Calculated properties

* Na2FeCdAs2 in P-4m2: DFT-PBEsol cell volume per atom 20.6 A^3/atom
* rock-salt AgCl in Fm-3m, (001) surface, 5.5 Å film: DFT (LDA) calculated lowest direct band-gap energy E_dir 2.007 eV [lab value: bulk AgCl (Fm-3m): smallest direct gap 5.15 eV (single crystal, direct transition at zone centre)]
* CaLaCd2 in Fm-3m, neutral La-on-Cd antisite, 32-atom cell, from the pure elements: PET-MAD-S 1.6 (machine-learned potential) ΔEf 1.56 eV
* NbVO5 in Cm, (010) surface, 5.5 Å film: r2SCAN+rVV10 surface energy 0.72 J m⁻²
* cuprite red copper oxide, cobalt atom occupying a copper lattice site, 1 in 16: PBE+U net spin magnetisation per cell 2.001 μB, largest on-site spin moment 2.089 μB
* AlIn3NSb3 in R3m, C substituting for N, under +1.2% of biaxial strain in the (0001) plane (on the ordered crystal's own axes), 1 in 4: RPBE calculated E_LUMO − E_HOMO 0.000 eV
* ordered HfS0.5Se0.5Te in Cm: DFT (LDA) electronic density of states near the Fermi level (within about 0.4 eV) 0.193 states/eV per atom
* HfMoN2 in P-6m2, (11-20) surface, 4.4 Å film: DFT-PBE E_vac − E_CBM 3.41 eV
* Ti2CN in I41/amd, As substituting for N, 1 in 8: DFT-PBEsol electronic density of states near the Fermi level (within about 0.4 eV) 0.320 states/eV per atom
* Zr2PtNi in P21/m, (010) surface, 8.4 Å film: DFT-PBE average distance from each atom to its closest neighbor 2.613 Å, extent of the slab's atomic coordinates along the surface normal 6.343 Å, minimum interatomic distance 2.571 Å
* Se2S in C2: PBE+D3(BJ) (remark: doubtful: the cell and its end members may not have kept one structure) ΔH_mix from the P3221 end members Se and S 22.46 meV/atom
* (010)-oriented PtPdSi2 surface in Pmc21, 18.2 Å film: DFT-PBEsol electronic density of states near the Fermi level (within about 0.2 eV) 0.427 states/eV per atom
* H2ZnO2 in P-3m1, sheet, 3 layers: revPBE+D3(BJ) ionisation energy 3.50 eV
* ordered InGa0.5Al0.5AsN in Pm: DFT-PBE cell volume per atom 19.2 A^3/atom
* YScIn4Al2N8 in Fmm2: SevenNet-0 (machine-learned potential) heat of formation -0.53 eV atom⁻¹
* MgZrInC in P-6m2, neutral indium-on-magnesium antisite defect, 32-atom cell: rev-vdW-DF2 electronic density of states near the Fermi level (within about 0.4 eV) 0.267 states/eV per atom
* Sr2TiTaO6 in P4/mmm, neutral hydrogen at an interstitial site, 30-atom cell: DFT-r2SCAN displacement d_max of the most displaced host atom 0.227 Å
* Ga2AlNAs2 in Pm, Zn substituting for Al (next to 4 As), 1 in 4: DFT-PBE lattice constant a 6.523 Å, lattice constant b 3.708 Å, cell length c 9.258 Å, ⟨dNN⟩ (dopant site, 4-fold coordination) 2.377 Å, relative variation of the volume per atom -0.728 %
* NiCu3 in Pmmm: DFT-PBE avg. Fermi velocity vF 4.935 10⁵ m/s
* ordered Zr0.5Ti0.5N in C2/m, niobium atom occupying a zirconium lattice site, 25% Nb: DFT-r2SCAN electronic density of states near the Fermi level (within about 0.4 eV) 0.379 states/eV per atom
* Ti2GeNiSi2 in C2: optB88-vdW electronic density of states near the Fermi level (within about 0.4 eV) 0.817 states/eV per atom
* (10-10)-oriented PdCrSb2 surface in P-3m1, 7.1 Å film: DFT-PBEsol total magnetic moment per atom 0.78 μB/atom
* Mg4Se3S in Pm-3m: DFT-PBE crystallographic density Dx 3.772 g/cm^3, average distance from each atom to its closest neighbor 2.721 Å, lattice constant a 5.443 Å, average distance d_avg from S to the 6 nearest atoms 2.721 Å, average distance d_avg from Se to the 6 nearest atoms 2.721 Å
* (101)-oriented rutile germanium(IV) oxide surface, 12.1 Å film: DFT-PBEsol surface energy 1.62 J m⁻²
* W2C in P-31m, neutral W interstitial, 27-atom cell, C-rich: DFT-PBEsol ΔEf 6.82 eV
* TiPdSi2 in Pmc21, (010) surface, 9.5 Å film: DFT-PBEsol vacuum work function 4.71 eV
* dicalcium stannate in Pbam: DFT-PBEsol cell volume per atom 12.9 A^3/atom [lab value: volume 13.02 Å³/atom (diffraction)]
* aluminium tribromide in C2/m, nanosheet, 3 layers: HSE06@PBE ionisation energy 7.72 eV
* (11-20)-oriented LiAgF2 surface in P63/mmc, 7.3 Å film: DFT-PBEsol average distance from each atom to its closest neighbor 2.022 Å, extent of the slab's atomic coordinates along the surface normal 5.906 Å, minimum interatomic distance 1.897 Å
* (100)-oriented ordered ZrSi1.5Ge0.5 surface in C2, 6.7 Å film: DFT (LDA) (remark: doubtful: it includes the strain energy of another functional's geometry) surface energy 1.88 J m⁻²
* InAsSb2Se2Te4 in Imm2: LAK (remark: doubtful: it includes the strain energy of another functional's geometry) InSbSeTe2–AsSbSeTe2 mixing energy (Imm2 endmembers as reference) 40.05 meV/atom
* TaWSe4 in P-6m2, arsenic atom occupying a selenium lattice site (next to 3 W), 1 in 16: vdW-DF2 (remark: doubtful: it includes the strain energy of another functional's geometry) substitution energy E_sub 1.53 eV